Computed values

formula, symmetry, case, functional, average volume per atom [Å^3/atom], experimental value
Na4Co3O8, P4132, -, r2SCAN+U, 11, -
KFeO2, C222, -, r2SCAN+U, 17, KFeO2 (Pbca): volume = 15.55 Å³/atom (diffraction)
NaOH, Cmcm, -, r²SCAN, 9, NaOH (P21/m): volume = 10.98 Å³/atom (diffraction)
Na1 O6 Te1 V1, P3, -, r²SCAN, 13, -
Fe2 Mg1 O4, R-3m, -, r²SCAN, 11, Fe2 Mg1 O4 (P4122): volume = 9.98 Å³/atom (diffraction)
Be1 Cl4 In2, P2₁, -, GGA-PBE, 30, -
Li1 Mg1 Rb1 S2, I-4m2, -, GGA-PBE, 24, -
BeB6As3, R-3, -, r²SCAN, 12, -
Cu4 O4 Si1, I-4m2, -, r²SCAN, 15, -
Fe1 H1 O5 Se1, Cc, -, r2SCAN+U, 12, -
ikunolite (Bi₄S₃), -, -, r2SCAN+rVV10, 28, volume = 27.83 Å³/atom (diffraction)
Fe3 Ga2 Si1 Zr3, P-62m, without spin polarization, GGA-PBE, 15, -
Nb3 O6 Ti1, R-3, -, r²SCAN, 13, -
Bi2 Mn3 Sn1, P6₃/mmc, -, r²SCAN, 23, -
Cl2 F1 Mo1, C2/m, -, r2SCAN+rVV10, 20, -
F3 O1 V2, P2₁, -, r2SCAN+U, 12, -
Ce3 Pd4 Si4, Immm, -, r²SCAN, 20, -
B1 Cu2 I5, C2, -, HSE06+D3, 29, -
Cl3 In1 V1, P6₃/mmc, -, r2SCAN+U+rVV10, 24, -
O3 V2, Ibca, -, r²SCAN, 10, O3 V2 (R-3c): volume = 9.88 Å³/atom (diffraction)
Cl6 Mo3 S2, P3m1, -, GGA-PBEsol, 23, -
I2 Pb1, Cmmm, -, GGA-PBE, 48, I2 Pb1 (R-3m): volume = 41.84 Å³/atom (diffraction)
Cs3 Sb7, R3m, -, HSEsol, 50, -
H1 Ir1 O2, Pmn2₁, -, r²SCAN, 8, -
Li1 Lu1 O2, Pca2₁, -, r²SCAN, 11, -
La1 Ni8, R3m, -, r²SCAN, 13, -
Cs2Au3Se2Cl, R-3m, -, GGA-PBE, 38, -
TmNiO₃ perovskite, P2₁/c, -, r2SCAN+U, 10, volume = 10.44 Å³/atom (diffraction)
As1 In1 Mn2 Te1, I4mm, -, r²SCAN, 26, -
Ti₂Nb₂AlC₃ MAX phase, -, -, r²SCAN, 13, -
Cs1 Gd1 O2, P6₃/mmc, -, r²SCAN, 19, -
F2 Hg7 O6, C2, -, r2SCAN+rVV10, 16, -